Comparing methods with experiment: volume

Ag2V3S6Te (P-62m): calculated: SevenNet-0 (machine-learned potential) 17.75 Å³/atom; PET-MAD-S 1.6 (machine-learned potential) 17.85 Å³/atom; LDA 16.52 Å³/atom; PET-OMat-S (machine-learned potential) 17.97 Å³/atom; r2SCAN 17.75 Å³/atom; vdW-DF-cx 17.45 Å³/atom; PBEsol 16.94 Å³/atom | measured: 17.74 Å³/atom (293 K, diffraction)
CuFeO(PO4) (Pnma): calculated: r2SCAN+U 10.85 Å³/atom; r2SCAN 10.84 Å³/atom; r2SCANh 10.76 Å³/atom | measured: 10.77 Å³/atom (diffraction)
Rb3TlF6 (I4/mmm): calculated: the RPA on the volume (on PBEsol's orbitals) 22.82 Å³/atom; PBE0 23.49 Å³/atom; r2SCAN 22.63 Å³/atom | measured: 20.11 Å³/atom (diffraction)
YP3O9 (P21/m): calculated: r2SCAN 14.45 Å³/atom | measured: 14.33 Å³/atom (diffraction)
Pb3Mn5V2O16 (P-3m1): calculated: r2SCAN+U 12.46 Å³/atom | measured: 12.65 Å³/atom (diffraction)
NaAl(AsO4)F (C2/c): calculated: HSE06 11.19 Å³/atom; r2SCAN+rVV10 10.92 Å³/atom; SevenNet-l3i5+D3(BJ) (machine-learned potential) 11.25 Å³/atom; PBEsol 11.28 Å³/atom; r2SCAN 11.05 Å³/atom | measured: 10.93 Å³/atom (diffraction)
CsMnI3 (P63/mmc): calculated: CHGNet 0.3.0 (machine-learned potential) 42.42 Å³/atom; r2SCAN+U 41.7 Å³/atom; r2SCAN+U+rVV10 39.61 Å³/atom; PBE 42.28 Å³/atom; PW91+U 43.38 Å³/atom; LDA 34.24 Å³/atom; PBEsol 36.44 Å³/atom; r2SCAN 41.27 Å³/atom | measured: 40.42 Å³/atom (diffraction)
C4H8Br2N4 (P21/c): calculated: r2SCAN+rVV10 11.41 Å³/atom | measured: 11.88 Å³/atom (173 K, diffraction)
C8H8AgN3O3 (P-1): calculated: r2SCAN+rVV10 9.64 Å³/atom | measured: 10.18 Å³/atom (293 K, diffraction)
trigonal K3Na(SeO4)2: calculated: PBEsol 15.9 Å³/atom; r2SCAN+rVV10 15.34 Å³/atom; MACE-MPA-0 (machine-learned potential) 16.92 Å³/atom; LAK 15.49 Å³/atom; SevenNet-0+D3(BJ) (machine-learned potential) 16.16 Å³/atom; HSE06 16.33 Å³/atom; r2SCAN 15.78 Å³/atom | measured: 16.29 Å³/atom (diffraction)
Zn3As2 (P42/nmc): calculated: MS2 19.73 Å³/atom; PBE0 20.7 Å³/atom; rev-vdW-DF2 20.71 Å³/atom; RPBE 21.99 Å³/atom; r2SCAN+D4 20.03 Å³/atom; PBEsol 19.91 Å³/atom; r2SCANh 20.29 Å³/atom; r2SCAN 20.29 Å³/atom | measured: 20.33 Å³/atom (diffraction)
Ca2P2Se6 (P21/c): calculated: PBE 25.67 Å³/atom; HSE06 25.43 Å³/atom; PET-OMAD-S (machine-learned potential) 24.05 Å³/atom; r2SCAN 25.32 Å³/atom; r2SCAN+rVV10 24.72 Å³/atom; PBEsol 24.03 Å³/atom | measured: 24.90 Å³/atom (diffraction)